DFT results

Calculations on Ba2PbTiO6 (Fm-3m) with HSE06 yield a calculated least direct gap of 3.00 eV.

With HSE06, we obtain for La2TeF4 (R-3m) a calculated least direct gap of 3.22 eV.

Calculations on LuAl3(BO3)4 (R32) with HSE06 yield a calculated least direct gap of 7.77 eV.

Calculations on MoNbAgO₆ (P2₁, monoclinic) with PBE0 yield a calculated least direct gap of 4.60 eV and a density of 5.61 g/cm³.

With PBEsol, we obtain for orthorhombic perovskite rubidium niobate a calculated least direct gap of 3.00 eV.

With HSE06, we obtain for Ge₃As₂S₃ (Pmn2₁, orthorhombic) a calculated least direct gap of 1.16 eV.

Calculations on KNaMo2O7 (P21) with r2SCAN+rVV10 yield a calculated least direct gap of 3.15 eV.

With HSE06, we obtain for defect chalcopyrite cadmium indium telluride a calculated least direct gap of 1.66 eV. In the lab, it shows a smallest direct gap of 1.25 eV (293 K, unpolarized, optical absorption).

Calculations on Mg₄SrSb₂Te₂ (R3̄m, rhombohedral) with r2SCAN+rVV10 yield a calculated least direct gap of 2.14 eV.

Calculations on AgI (silver iodide) (Cmcm, orthorhombic) with HSE06 yield a calculated least direct gap of 1.97 eV. Measurements on AgI (wurtzite, P63mc) find a band gap of 2.8 eV (300 K).

Calculations on wolframite-type MgMoO4 (P2/c) with HSE06 yield a calculated least direct gap of 4.10 eV, a density of 4.70 g/cm³ and an energy above competing phases of 40 meV/atom. Experiment gives MgMoO4 (C2/m) an optical gap of 4.97 eV (the energy at which the edge's Urbach tails converge, from 100 to 500 K, by optical absorption, on a single crystal).

Calculations on Li2AlO2F (P63/mmc) with HSE06 yield a calculated least direct gap of 8.77 eV.

With HSE06, we obtain for SrS4O13 (C2/c) a calculated least direct gap of 6.81 eV.

Calculations on α-BaTiP₂O₈ with HSE06 yield a calculated least direct gap of 4.49 eV.

Calculations on Mg2ThSiN4 (I-42m) with HSE06 yield a calculated least direct gap of 3.78 eV.

Calculations on CdSiP₂ (cadmium silicon phosphide) (I4̄2d, tetragonal) with HSE06 yield a calculated least direct gap of 2.02 eV, a density of 3.96 g/cm³ and an energy above competing phases of -105 meV/atom. As measured, it has a smallest direct gap of 2.75 eV (chalcopyrite, 300 K, A, B, C transitions unresolved, electroreflectance) and a density of 4 g/cm³ (chalcopyrite).

With r2SCAN, we obtain for SrAl2As2 (R-3m) a calculated least direct gap of 1.05 eV.

With HSE06, we obtain for WCu₅PS₈ (P4̄m2, tetragonal) a calculated least direct gap of 1.89 eV.

Calculations on Hf₄Rb₈AsF₂₁ (P3m1, trigonal) with r2SCAN yield a calculated least direct gap of 2.23 eV.

Calculations on YTeCl (Pmmn, orthorhombic) with HSE06+D3 yield a calculated least direct gap of 2.09 eV, a density of 4.44 g/cm³ and an energy above competing phases of 74 meV/atom.

Calculations on PtNa₂H₆ (Fm3̄m, cubic) with r2SCAN yield a calculated least direct gap of 4.76 eV.

Calculations on ordered Zr₀.₅Ti₀.₅O₂ (Pnc2, orthorhombic) with HSE06 yield a calculated least direct gap of 4.81 eV. Experimentally, Zr0.5Ti0.5O2 (alloy, Pbcn) has a band gap of 3.65 eV (diffuse reflectance at room temperature).

With HSE06, we obtain for Ag₃CsTe₂ (C2/m, monoclinic) a calculated least direct gap of 1.09 eV.

Calculations on beta-NaFeO2-type zinc germanium nitride with HSE06 yield a calculated least direct gap of 3.25 eV. Experiment gives it a band gap of 3.4 eV (beta-NaFeO2-type orthorhombic, powder, UV-vis diffuse reflectance).